Simulation summary

Crystal	Symmetry	System	Functional	Remark	Result	expt.
LuAuAg	I4mm	-	HSE	-	calculated band-gap energy 0.00 eV	-
WMo	Cmm2	(001) in-plane biaxial strain of +2%	PET-OMat-S (machine-learned potential)	-	mean atomic volume 16.4 Å³/atom	-
InAlPBi	P3m1	-	SevenNet-l3i5 (machine-learned potential)	without LO-TO splitting	highest optical phonon frequency at Γ 374 cm^-1	-
Au2InSb2	P6_3/mmc	-	GGA-PBEsol	doubtful	density of states within about 0.2 eV of the Fermi energy 0.357 states/eV per atom	-
VPd3	P6_3/mmc	(0001) in-plane biaxial strain of +0.75%	MEAM (force field)	-	mean atomic volume 14.6 Å³/atom	unstrained VPd3 (I4/mmm): volume 14.34 Å³/atom (diffraction)
Hg3SeTe2	I-4m2	P = 2 GPa	r²SCAN	-	lowest ω_opt(Γ) (< 0 if imaginary) 10.01 cm^-1	-
K2HfHF5	Amm2	P = 4 GPa	B3PW91	-	calculated band-gap energy 7.10 eV	-
Zr3Ni2Cu	Cmmm	-	SevenNet-l3i5 (machine-learned potential)	without LO-TO splitting	highest optical phonon frequency at Γ 195 cm^-1	-